Computed values

With an optimally tuned hybrid (PBE-based, with a spin-orbit correction), we obtain for K2BiS2 [P-1] a calculated smallest vertical gap minus fundamental gap at the optimally tuned hybrid level of 0.03 eV.
Calculations on Ni4Ta3Si2 [Cmcm, No. 63] with r2SCAN, from the Fermi surface yield an average plasma frequency ω_p of 1.81 eV.
Calculations on a (10-1)-oriented ZrHf2SrN4 surface [P2/m, No. 10] with r2SCAN yield an E_surf of 1.1 J/m².
Calculations on Ga3Re2WSi3 [Pmmn, No. 59] with r2SCAN yield a G of 152 GPa and a Young's modulus (Y) of 369 GPa.
Calculations on Ba3BiO5 [Cm] with r2SCAN+rVV10 yield a calculated bandgap energy of 2.0 eV.
With HSE06, we obtain for CdLaCsTe3 [Cmcm, No. 63] a calculated E_g^dir of 2.44 eV and a bandgap calculated with spin–orbit coupling (SOC) of 2.16 eV.
With r2SCAN, we obtain for Sc4Ge3Se [Cmcm, No. 63] a net magnetic moment μ of 0.0 μ_B/atom.
With r2SCAN, we obtain for Sn8Ga7Ti20 [Pmma, No. 51] a bulk modulus K of 119 GPa.
With PBEsol, we obtain for TlCo2As2 [I4/mmm, No. 139] a G of 24 GPa and a Young's modulus (Y) of 65 GPa.
Calculations on Mg11CdZn12O24 [P-3m1] with r2SCAN+rVV10 yield an energy of the next band above the CBM at the same k-point, relative to the CBM of 1.57 eV, a minimum splitting between the top two valence bands near the VBM of 0.00 eV, a hole effective mass in the lightest direction of 2.13 mₑ, a hole effective mass in the heaviest direction of 39.2 mₑ, a splitting between the spin-up and spin-down valence band maxima of 0.00 eV and a separation ΔE between the top valence band and the next lower band at the hole band edge of 0.00 eV.
With r2SCAN, we obtain for CuSr4AsS3 [P6_3/mmc, No. 194] a ρ_calc of 4.18 g/cc and a cohesive energy E_c of 4.49 eV/atom.
With r2SCAN, we obtain for the (0001) surface of Mg8Hg4Ti8O11 [P-3m1] (remark: on (0001), next to Hg) a ΔE‡_diss from H2(g) (r²SCAN) of 2.04 eV, an E_TS for H2 dissociation in r2SCAN of 2.04 eV and a DFT-r2SCAN energy of side-by-side H2 dissociation products of 1.74 eV.
With HSE06, we obtain for Zr4SrN6 [Cmcm, No. 63] a calculated E_g^dir of 1.42 eV and a bandgap calculated with spin–orbit coupling (SOC) of 1.42 eV.
Calculations on La3Sr2BaTe6 [P4/mmm, No. 123] with r2SCAN+rVV10 yield a ρ_calc of 5.78 g/cc, an energy above the convex hull of competing phases of 49 meV atom⁻¹, a cohesive energy E_c of 4.72 eV/atom and a density of states at the Fermi level of 0.41 per eV per atom.
Calculations on BiCuCa [P6_3/mmc, No. 194] with r2SCAN+rVV10 yield a ρ_calc of 7.10 g/cc, an energy above the convex hull of competing phases of 53 meV atom⁻¹, a cohesive energy E_c of 3.54 eV/atom and a density of states at the Fermi level of 0.03 per eV per atom.
Measurements on BeSiN2 (Pna21) find a density of 3.24 g/cm³ (298 K, X-ray). With r2SCAN, we obtain for orthorhombic BeSiN2 [Pna2_1, No. 33] a ρ_calc of 3.24 g/cc, an energy above the convex hull of competing phases of -143 meV atom⁻¹ and a cohesive energy E_c of 5.91 eV/atom.
With the study of doping limits (r2SCAN, against HSE06's band edges), we obtain for Sc2Cu2Sr2BaO5Se2 [I4/mmm, No. 139] an n-type dopability limit below the conduction-band minimum (CBM) of 2.16 eV.
Calculations on Ni21B20 [C2/m, No. 12] with r2SCAN yield a calculated bandgap energy of 0.0 eV.
With r2SCAN+rVV10, we obtain for Nb3SeS3 [Cm, No. 8] a G of 63 GPa and a Young's modulus (Y) of 159 GPa.
With r2SCAN+rVV10, we obtain for Cu2BaO4 [Cmmm, No. 65] a ΔE_f of -1.5 eV/atom.
Calculations on Y3NdS6 [P2_1/m, No. 11] with r2SCAN+rVV10 (remark: 4f levels left out) yield a calculated bandgap energy of 0.9 eV.
With HSE06, we obtain for BiInO2F2 [P21/c] a volume of 14 Å³ per atom.
When Cd(OH)2 (P-3m1) is measured, the band gap is 4.45 eV (nanostructure, 40 nm, optical absorption). With HSE06, we obtain for Cd(OH)2 [P-3m1] a calculated bandgap energy of 3.4 eV.
With r2SCAN, we obtain for Al3Ga32CdN36 [P3m1, No. 156] (remark: the magnetic order is undecided) a largest site-resolved magnetic moment of 0.16 Bohr magnetons, an absolute DOS spin polarization at E_F of 74 % and a ferromagnetic stabilization energy relative to the lowest competing magnetic order of 0.0 meV per magnetic atom.